A freestanding sheet of BiSb3Se2Te4 (+0.5% uniaxial strain along a shortest lattice vector) was studied in HSE06@PBE, where its theoretical band gap equals 1.01 eV.

In experiments on unstrained SnGa4Se7 (monoclinic, Pc), the band gap is 2.55 eV (single crystal). SnGa4Se7 (space group Pc) (-1% uniaxial strain along [001]) was studied in HSE06@PBE, where its theoretical band gap equals 2.44 eV.

ordered Zr0.5Ti0.5Si0.5Ge0.5 (space group Pm, monoclinic) was studied in r2SCAN, where its theoretical band gap equals 0.00 eV.

Experiment gives Ca2ZnN2 (I4/mmm) a band gap of 1.6 eV (crystalline Ca2ZnN2, powder). Ca2ZnN2 (space group I4/mmm, tetragonal) was studied in HSE06@PBE, where its theoretical band gap equals 1.82 eV.

Within RPBE, In4GaAlAs6 (space group Cm, monoclinic) (at 1 GPa) is found to have a theoretical band gap of 0.24 eV.

When BaTiO3 (Pm-3m) is measured, the band gap is 3.41 eV (thermal gap from high-temperature equilibrium conductivity (above 600 C), conductivity minimum vs PO2). Within GW (G₀W₀@PBE), cubic BaTiO3 (started as Pmmm) is found to have a theoretical band gap of 3.03 eV.

CdHg2Te3 (space group Imm2, orthorhombic) was studied in PBE0, where its theoretical band gap equals 0.98 eV.

AgInClBr (space group Amm2, orthorhombic) (-1.5% uniaxial strain along [100]) was studied in HSE06@PBE, where its theoretical band gap equals 1.78 eV.